Computed values

According to PET-OMat-S+D3(BJ) (machine-learned potential), cubic double perovskite barium yttrium niobate (+0.75% uniaxial strain parallel to [111]) has a strain energy of 0.479 meV per atom and a uniaxial normal stress (compression negative) of 1.309 GPa. According to DFT (PBEsol), NaCuS (P4/nmm) (on the lattice of NaCuSe) has a VRH shear modulus G of 15.99 GPa, an E_Hill of 37.92 GPa, an elastic stiffness constant C11 of 63.96 GPa, an elastic stiffness constant C12 of 7.83 GPa, an elastic stiffness constant C13 of 10.94 GPa and an elastic stiffness constant C33 of 19.44 GPa. At the DFT (PBEsol) level, AgTlI2 (I4/mcm) (+0.5% biaxial strain in the (001) plane) (remark: doubtful) shows an average high-frequency dielectric constant of 7.213 and a static refractive index n(0) averaged over directions of 2.686. At the DFT (r2SCAN) level, V6KO15F (No. 38) shows a net spin moment of 0.0 μ_B/atom. At the PET-MAD-S 1.6+D3(BJ) (machine-learned potential) level, cubic SrF2 (Fm-3m) shows a VRH shear modulus G of 37.51 GPa, an E_Hill of 96.50 GPa, an elastic stiffness constant C11 of 128.7 GPa, an elastic stiffness constant C12 of 48.54 GPa and an elastic stiffness constant C44 of 35.88 GPa. In the lab, it shows a shear modulus of 35 GPa (298 K, ultrasonic pulse superposition), a Young's modulus of 85 GPa (single crystal), a C11 of 125 GPa (single crystal, 298 K, adiabatic), a C12 of 43 GPa (single crystal) and a C44 of 31.7 GPa. According to DFT (r2SCAN), PtCo4Fe3 (No. 65) has a DOS within ~0.2 eV of EF of 0.468 states/eV per atom, a DOS spin polarization near EF of -48.89 % and a largest local spin magnetic moment μ_spin of 3.015 Bohr magnetons. According to DFT (PBE), Zr2PbSrO6 (No. 25) (ε_biax = -0.8% in the (010) plane) (remark: doubtful) has a hole effective mass (harmonic mean over directions) of 1.923 m_0. According to PBE+D3(BJ), AlCl3 (aluminium trichloride) (No. 12) (ε_biax = -1.5% in the (001) plane) has a cell volume per atom of 22 Å3/atom. As measured, unstrained AlCl3 (C2/m) has a volume of 22.09 Å³/atom (diffraction). At the DFT (PBE) level, MnPtSb (No. 119) (remark: not the ground state) shows a net spin moment of 0.0 μ_B/atom. In the lab, MnPtSb (half-Heusler, MgAgAs-type C1b, F-43m) shows a saturation moment per atom of 1.373 μB (single crystal, 2 K, SQUID-VSM magnetometry). At the SevenNet-0 (machine-learned potential) level, SnGe8Si (No. 8) (ε_biax = -1.5% in the (001) plane) shows a cell volume per atom of 24 Å3/atom. According to DFT-LDA, Rh2WTi (No. 123) (ε_biax = +1.6% in the (001) plane) has a DOS within ~0.2 eV of EF of 0.915 states/eV per atom and an average Fermi velocity of 3.604 10⁵ m/s. According to MACE-MPA-0 (machine-learned potential), Ga2InScO6 (No. 146) (ε_biax = +0.75% in the (0001) plane) has a strain energy of 1.377 meV per atom and a mean in-plane normal stress in the tension-positive convention of 2.592 GPa. According to DFT (PBEsol), a 2D sheet of FeI2 (iron diiodide) has a net spin moment of 1.3 μ_B/atom. According to PET-MAD-S 1.6 (machine-learned potential), Cd5S4Te (No. 119) has an enthalpy of formation of -0.8 eV per atom. At the DFT (PBE) level, Ga16Co3Dy4 (No. 123) shows a cell volume per atom of 18 Å3/atom. According to mBJ, anatase (titanium(IV) oxide) (ε_biax = +0.8% in the (100) plane) has a calculated energy band gap of 3.2 eV. Experiment gives unstrained TiO2 (anatase, I41/amd) a band gap of 3.2 eV. At the DFT (r2SCAN) level, NaBO2 (sodium metaborate) (No. 14) shows a conduction-band effective mass of 0.59 m_0. At the DFT (PBEsol) level, Ni2Pd2SiGe3 (No. 6) (+3% uniaxial strain parallel to [100]) (remark: doubtful) shows a strain energy of 4.947 meV per atom. At the DFT (r2SCAN) level, HfPbN2 (No. 129) shows a D_calc of 10.69 g/cc, an average nearest-neighbour interatomic distance of 2.119 Å, a cell length a of 4.020 Å, a unit-cell parameter c of 7.952 Å and a mean distance between the hafnium site and the 5 closest atoms of 2.126 Å. At the DFT (PBEsol) level, TiFeLa2O6 (No. 225) (remark: without LO-TO splitting) shows a highest phonon wavenumber at q = 0 (without LO–TO splitting) of 766 cm^-1. According to DFT (PBEsol), InGaAl2N4 (P-42m) (+0.5% biaxial strain in the (001) plane) has a cell length a of 4.585 Å, a unit-cell parameter c of 4.519 Å, a D_calc of 5.149 g/cc, an average nearest-neighbour interatomic distance of 1.947 Å, a shortest center-to-vertex distance in the Al coordination polyhedron of 1.916 Å and a distance from Al to its farthest first-shell neighbor of 1.916 Å. At the PET-OMat-S (machine-learned potential) level, ReMo2 (No. 69) (ε_biax = -2% in the (001) plane) shows a cell volume per atom of 15 Å3/atom. According to PET-OMAD-S (machine-learned potential), WHfO5 (No. 26) (remark: without LO-TO splitting) has a highest phonon wavenumber at q = 0 (without LO–TO splitting) of 1026 cm^-1. According to DFT (r2SCAN), Nb4CN3 (Cmmm) has a distance from Nb to its farthest first-shell neighbor of 2.296 Å.